According to r2SCAN meta-GGA, NiTaF6 (I4/mmm) has an average volume per atom of 16.3 Å^3/atom.
At the DFT (PBEsol) level, intermetallic Sr2ZnAg4Ga3 (No. 115) shows an average volume per atom of 21.2 Å^3/atom.
According to HSE06+D3, monoclinic arsenic tritelluride (-2.4% biaxial strain in the (100) plane) has an average volume per atom of 27.7 Å^3/atom. As measured, unstrained As2Te3 (C2/m) has a volume of 28.25 Å³/atom (diffraction).
At the r2SCAN+SOC level, intermetallic SrZn2Sn2 (No. 11) shows an average volume per atom of 24.3 Å^3/atom.